| Formula | Space group | Case | Functional | Remark | Result | expt. |
|---|---|---|---|---|---|---|
| Ba2LaFeO6 | Fm-3m | - | PBEsol+U | - | net spin moment 0.3 μ_B/atom | - |
| tetragonal MoWO6 | P4mm | -0.75% biaxial strain in the (001) plane | GGA-PBE | - | length of lattice vector a 5.291 Å; volumetric mass density 5.424 g/cm³; average distance from each atom to its closest neighbor 1.814 Å; longest O–neighbour distance in the first coordination sphere 1.904 Å | - |
| GeCrTe3 | - | 2D form | GGA-PBEsol | - | ionisation energy 4.9 eV | - |
| AlNb2C MAX phase | - | -2% biaxial strain in the (11-20) plane | GGA-PBE | - | cell volume per atom 14 Å³/atom | - |
| Zn2Ga2C3 | R3m | - | GGA-PBEsol | - | formation enthalpy 0.8 eV per atom | - |
| orthorhombic TiZrBa2O6 | Amm2 | - | B3LYP | - | calculated minimum direct band gap 4.964 eV | - |
| rhombohedral AlAuAsCl | R3m | - | SevenNet-0 (machine-learned potential) | without LO-TO splitting | highest Γ-point phonon frequency 370 1/cm | - |
| trigonal Ru2SrBa3O9 | P-3m1 | - | GGA-PBE | doubtful | maximum site-projected spin moment 0.294 Bohr magnetons | - |
| tetragonal Cu4Nb5Si4 | I4/m | -0.5% biaxial strain in the (001) plane | MACE-MPA-0 (machine-learned potential) | - | total energy per atom referenced to zero strain 0.674 meV per atom; average in-plane stress (tensile positive) -1.507 GPa | - |
| tetragonal MnTiSr2O6 | P4/mmm | +1.6% biaxial strain in the (001) plane, other dimensions held | GGA-PBEsol | not the ground state; doubtful | near-Fermi-level density of states (DOS, window half-width ≈ 0.2 eV) 0.108 states/eV per atom; DOS spin polarization near EF 92.97 % | - |
| rhombohedral Sn3TiS8 | R-3m | - | GGA-PBE | - | cell volume per atom 24 Å³/atom | - |
| tetragonal Nb5Si3 | I4/mcm | +2% biaxial strain in the (001) plane | CHGNet 0.3.0 (machine-learned potential) | - | cell volume per atom 16 Å³/atom | unstrained Nb5Si3 (I4/mcm): volume = 15.91 Å³/atom (diffraction) |
| monoclinic GeSiN2O | Cm | - | GGA-PBEsol | doubtful | min. Ge–1NN distance 1.769 Å | - |
| cubic InNb6Si | Pm-3 | - | GGA-PBE | - | near-Fermi-level density of states (DOS, window half-width ≈ 0.2 eV) 1.271 states/eV per atom | - |
| monoclinic ZnMg2S2Se | Cm | - | DFT-LDA | - | volumetric mass density 3.256 g/cm³; average distance from each atom to its closest neighbor 2.368 Å; length of lattice vector a 13.13 Å; cell parameter along the b axis 3.933 Å; unit cell dimension c 5.596 Å; angle between the a and c axes of the conventional cell 114.9 degrees | - |
| rhombohedral Au3Be4Mg | R3 | - | GGA-PBEsol | - | calculated energy gap 0.0 eV | - |
| Nb2W2As3P5 | Cm | +2% uniaxial strain along [010] | r2SCAN meta-GGA | - | total energy per atom referenced to zero strain 4.152 meV per atom; σ (uniaxial, tension positive) 3.793 GPa | - |
| monoclinic WGeSiO6 | P2 | +1.5% uniaxial strain along [001] | GGA-PBE | - | total energy per atom referenced to zero strain 0.379 meV per atom; σ (uniaxial, tension positive) 0.605 GPa | - |
| Zn3S2Te | P3m1 | -1% biaxial strain in the (0001) plane | PET-OMAD-S (machine-learned potential) | - | cell volume per atom 22 Å³/atom | - |
| Cu2InGaO4 | C2/m | - | GGA-PBEsol | - | cell volume per atom 12 Å³/atom | - |
| trigonal Pb4SSe2Te | P3m1 | - | PET-OMAD-S (machine-learned potential) | - | lowest q = 0 optical phonon frequency ν_opt (minus sign if imaginary) 23.75 1/cm | - |
| SnS2 | - | sheet | r2SCAN+SOC | - | lowest q = 0 optical phonon frequency ν_opt (minus sign if imaginary) 200.4 1/cm | - |
| monoclinic PtCo6W3Nb3 | Cm | - | r2SCAN meta-GGA | doubtful: it includes the strain energy of another functional's geometry | formation enthalpy 0.0 eV per atom | - |
| rutile-type MgF2 | - | +1.6% uniaxial strain along [110] | r2SCAN meta-GGA | - | hole effective mass mh* harmonically averaged over directions 3.128 m0 | - |